First-principles data

Zn<sub>5</sub>Ni<sub>5</sub>Ca<sub>2</sub> (P-3m1)
functional: MACE-MPA-0 (machine-learned potential)
incompressibility: 84 GPa

SnSiO4 (I41md)
functional: DFT (PBEsol)
incompressibility: 215 GPa

Co<sub>9</sub>WNbTa (R3m)
functional: PET-OMat-S (machine-learned potential)
incompressibility: 228 GPa

Pb<sub>4</sub>PdFe (I422)
functional: PET-OMat-S (machine-learned potential)
incompressibility: 42 GPa

AlZn<sub>2</sub>Ni<sub>3</sub> (P4/mmm)
functional: MACE-MPA-0 (machine-learned potential)
incompressibility: 142 GPa

InGa2Al2N5 (Cm)
functional: PET-OMat-S+D3(BJ) (machine-learned potential)
incompressibility: 173 GPa

YLaI<sub>6</sub> (R3)
functional: DFT (LDA)
incompressibility: 11 GPa

CdZnBe<sub>2</sub>O<sub>4</sub> (Pm)
functional: DFT (PBEsol)
incompressibility: 151 GPa

NbTaScLaO<sub>8</sub> (C2)
functional: MACE-MPA-0 (machine-learned potential)
incompressibility: 138 GPa

In<sub>2</sub>TeS (P3m1)
functional: r2SCAN+D3(BJ)-ATM
incompressibility: 25 GPa

YPb2TaO6 (Amm2)
functional: DFT (PBE)
incompressibility: 67 GPa

Mg2Zn2Sn3GeO12 (R3)
functional: rigid-ion Morse (force field)
incompressibility: 158 GPa

Al<sub>3</sub>YN<sub>4</sub> (Cmmm)
functional: DFT (PBE)
incompressibility: 209 GPa

ZnCdMg<sub>2</sub>O<sub>4</sub> (Pm)
functional: DFT (PBEsol)
incompressibility: 121 GPa

Bi<sub>3</sub>SbSe<sub>3</sub>Te<sub>3</sub> (Cm)
functional: PET-MAD-S 1.6+D3(BJ) (machine-learned potential)
incompressibility: 32 GPa

CoFe<sub>2</sub>Mn<sub>2</sub> (C2/m)
functional: MEAM (force field)
incompressibility: 168 GPa

Zn<sub>3</sub>Hg<sub>2</sub>S<sub>4</sub>Se (Imm2)
functional: PET-OMAD-S (machine-learned potential)
incompressibility: 66 GPa

Ga<sub>3</sub>In<sub>9</sub>La<sub>2</sub> (Cm)
functional: PET-OMat-S (machine-learned potential)
incompressibility: 47 GPa

Hf2Ti4C3N3 (Cm)
functional: PET-OMat-S (machine-learned potential)
incompressibility: 249 GPa

AlNiRuTi (P4mm)
functional: DFT (PBEsol)
incompressibility: 199 GPa

Fe2CoNi (I4/mmm)
functional: MEAM (force field)
remark: doubtful: it relaxed to a cell whose proportions differ from the given one's by over 8%
incompressibility: 199 GPa

Na4Zn3HgAs4 (I-42m)
functional: DFT (PBEsol)
incompressibility: 41 GPa

Sn<sub>4</sub>S<sub>5</sub>Te<sub>2</sub>Se (Cm)
functional: PET-OMat-S (machine-learned potential)
incompressibility: 34 GPa

Al<sub>4</sub>RuOs (C2/m)
functional: PET-MAD-S 1.6+D3(BJ) (machine-learned potential)
incompressibility: 170 GPa

ε-In<sub>2</sub>S<sub>3</sub>
functional: PET-OMat-S (machine-learned potential)
incompressibility: 70 GPa
observed: In2S3 (I41/amd): bulk modulus = 57 GPa (powder, 300 K, synchrotron X-ray diffraction in a diamond anvil cell)

VWS4 (No. 187)
functional: PBE+D3(BJ)
incompressibility: 60 GPa

ZnCuS<sub>2</sub> (P3m1)
functional: DFT (PBE)
incompressibility: 75 GPa

MgGeN<sub>2</sub> (P3m1)
functional: PET-OMat-S (machine-learned potential)
incompressibility: 125 GPa

AlGaSbAs (I2<sub>1</sub>2<sub>1</sub>2<sub>1</sub>)
functional: DFT (LDA)
incompressibility: 64 GPa

Nb3In (Pm-3n)
functional: MACE-MPA-0 (machine-learned potential)
incompressibility: 115 GPa

Sn<sub>2</sub>GeSiO<sub>8</sub> (C2)
functional: DFT (PBEsol)
incompressibility: 9 GPa

AlGaLa<sub>2</sub>O<sub>6</sub> (R-3)
functional: MACE-MPA-0 (machine-learned potential)
remark: doubtful: the cell is unstable against strain in DFT
incompressibility: 180 GPa